HfRh (space group P4/mmm) / LDA / density of states within about 0.2 eV of the Fermi energy 0.939 states/eV per atom / average Fermi velocity 5.132 10⁵ m/s
ZrCoNiZn (space group F222, no. 22), +3% biaxial strain in the (110) plane / LAK / density of states within about 0.2 eV of the Fermi energy 0.490 states/eV per atom / average Fermi velocity 3.935 10⁵ m/s
Pt6GaSn (space group Fm-3m), at 3 GPa / PBEsol / density of states within about 0.2 eV of the Fermi energy 0.486 states/eV per atom
Cu4LiAl (space group C2/m, no. 12), +2% uniaxial strain along [001] / LDA / density of states within about 0.2 eV of the Fermi energy 0.294 states/eV per atom
MoTaS2Se2 (space group P-6m2), -0.8% biaxial strain in the (0001) plane / rVV10 / density of states within about 0.2 eV of the Fermi energy 0.477 states/eV per atom
Ag3Cu5 (space group P2/m, no. 10), +3% biaxial strain in the (001) plane, other dimensions held / PBEsol (remark: doubtful: the k-mesh, or the interpolation on it, may be too coarse) / density of states within about 0.2 eV of the Fermi energy 0.306 states/eV per atom
ordered AlZrTe0.5Se0.5 (space group P4mm, no. 99), -1% biaxial strain in the (110) plane / r2SCAN / density of states within about 0.2 eV of the Fermi energy 0.649 states/eV per atom / strain energy per atom 0.717 meV/atom / half-trace of the in-plane stress tensor (compression negative) 0.077 GPa
Sc2Rh4ZnAl (space group R-3m), on the lattice of Sc2Rh4ZnSn / HSE06 / density of states within about 0.2 eV of the Fermi energy 0.258 states/eV per atom
ordered Hf0.5Zr0.5B (space group P4/mmm, no. 123), on the lattice of HfZrC2 / LDA / density of states within about 0.2 eV of the Fermi energy 0.511 states/eV per atom / average Fermi velocity 6.973 10⁵ m/s
CoCu5 (space group P2/m, no. 10) / r2SCAN / density of states within about 0.2 eV of the Fermi energy 0.458 states/eV per atom / degree of spin polarisation around EF -41.93 % / max. atomic spin moment ms 1.834 Bohr magnetons
Ag3In2 (space group P-3m1, no. 164) / BEEF-vdW / density of states within about 0.2 eV of the Fermi energy 0.268 states/eV per atom
Zr6In2N (space group P4/mmm, no. 123), -0.5% uniaxial strain along [110] / WC / density of states within about 0.2 eV of the Fermi energy 1.012 states/eV per atom
Y2ZrC3 (space group P-3m1, no. 164) / AM05 / density of states within about 0.2 eV of the Fermi energy 0.611 states/eV per atom
rock-salt plutonium monobismuthide / r2SCAN / density of states within about 0.2 eV of the Fermi energy 2.594 states/eV per atom / average Fermi velocity 1.225 10⁵ m/s / degree of spin polarisation around EF 93.69 % / max. atomic spin moment ms 5.073 Bohr magnetons [observed: ordered moment = 0.5 μB (for Pu)]
ordered CdS0.6Se0.2Te0.2 (space group R3m, no. 160), at 4 GPa / r2SCAN / density of states within about 0.2 eV of the Fermi energy 0.105 states/eV per atom
Pt5Zn3 (space group Cmmm) / HSE06 / density of states within about 0.2 eV of the Fermi energy 0.365 states/eV per atom
TiIn2AlO6 (space group R3, no. 146), +1% biaxial strain in the (0001) plane / r2SCAN / density of states within about 0.2 eV of the Fermi energy 0.425 states/eV per atom / degree of spin polarisation around EF 93.45 % / max. atomic spin moment ms 0.762 Bohr magnetons / strain energy per atom 2.414 meV/atom / half-trace of the in-plane stress tensor (compression negative) 3.849 GPa
ZrCoGa5 (space group P4/mmm, no. 123) / r2SCAN / density of states within about 0.2 eV of the Fermi energy 0.344 states/eV per atom
L12 TiPd3 (space group Pm-3m, no. 221), +2.4% biaxial strain in the (111) plane, other dimensions held / optB88-vdW (remark: doubtful: the average over energy may be far from the value at the Fermi level itself, and can even change the other way) / density of states within about 0.2 eV of the Fermi energy 0.711 states/eV per atom / average Fermi velocity 1.934 10⁵ m/s
RuCoSi (space group P4/nmm, no. 129) / LDA / density of states within about 0.2 eV of the Fermi energy 1.325 states/eV per atom / max. atomic spin moment ms 0.000 Bohr magnetons
Ti4ZrC4 (space group I4/m, no. 87) / r2SCAN / density of states within about 0.2 eV of the Fermi energy 0.278 states/eV per atom
Zr2GaB (space group R-3m), +0.5% biaxial strain in the (11-20) plane / optB88-vdW / density of states within about 0.2 eV of the Fermi energy 0.508 states/eV per atom / average Fermi velocity 4.304 10⁵ m/s
ordered InP0.4Sb0.6 (space group Immm, no. 71), +3.38% shear strain between [100] and [001] / r2SCAN / density of states within about 0.2 eV of the Fermi energy 0.500 states/eV per atom / strain energy per atom 2.657 meV/atom / shear stress 1.029 GPa
TiPtAl2 (space group P4/mmm, no. 123) / PBEsol / density of states within about 0.2 eV of the Fermi energy 0.371 states/eV per atom / average Fermi velocity 3.924 10⁵ m/s / polycrystalline shear modulus in the Voigt-Reuss-Hill approximation 62.76 GPa / VRH Young's modulus 165.3 GPa / elastic modulus C11 210.9 GPa / elastic modulus C12 105.9 GPa